DFT results

[PBEsol] Lu2Si2S7 [C2/m, monoclinic]: theoretical smallest direct gap = 1.996 eV
[HSE06] PbNbNO2 [P4/mmm, tetragonal], at 12 GPa: theoretical smallest direct gap = 0.504 eV
[GW (G0W0@r2SCAN)] Ag6AsPS8 [Pm, monoclinic]: theoretical smallest direct gap = 1.811 eV
[HSE06] Fr2AsOF5 [I4mm, tetragonal], under uniaxial strain of -0.8% in the [110] direction: theoretical smallest direct gap = 5.264 eV
[GW (G0W0@PBE)] MgCN2 [R-3m], -3% uniaxial strain along [0001]: theoretical smallest direct gap = 6.381 eV
[r2SCAN] tristrontium aluminate [I4/mmm, tetragonal], (100) biaxial strain, ε = -2.4%: theoretical smallest direct gap = 2.934 eV [expt.: unstrained Sr3Al2O6 (Pa-3): band gap 6.3 eV]
[HSE06+D3(BJ)] TeO2 [P42/mbc]: theoretical smallest direct gap = 4.791 eV, median energy of the optical transitions = 7.796 eV [expt.: TeO2 (alpha-TeO2 (paratellurite), P41212): smallest direct gap 3.79 eV (powder, diffuse reflectance spectroscopy)]
[LAK] Ba5SrTi4O14 [Amm2], at 3 GPa: theoretical smallest direct gap = 2.506 eV
[WC] double perovskite Ba2MgWO6 [Fm-3m]: theoretical smallest direct gap = 2.938 eV
[SCAN] potassium chloroaurate [C2/c, monoclinic], using the RbAuCl4 cell parameters: theoretical smallest direct gap = 2.345 eV
[vdW-DF] ScInTe2 [R-3m, rhombohedral] (remark: doubtful: the gap is so narrow that the bands may be crossed or inverted): theoretical smallest direct gap = 0.399 eV
[GW (G0W0@r2SCAN)] Ag4Ge2S4TeSe [Cm, monoclinic]: theoretical smallest direct gap = 1.304 eV
[HSE06] Y2C3N6 [C2/m, monoclinic], under uniaxial strain of +1% in the [010] direction: theoretical smallest direct gap = 3.825 eV, energy relative to the unstrained cell = 0.354 meV/atom, uniaxial stress, positive in tension = 1.054 GPa
[HSE06] CSe2 [P42/mnm], at 4.5 GPa: theoretical smallest direct gap = 2.102 eV
[HSE06] Pb3CdSnTe5 [R3m]: theoretical smallest direct gap = 0.984 eV
[HSE06] Cu2ZnGeS2Te2 [C2, monoclinic]: theoretical smallest direct gap = 1.094 eV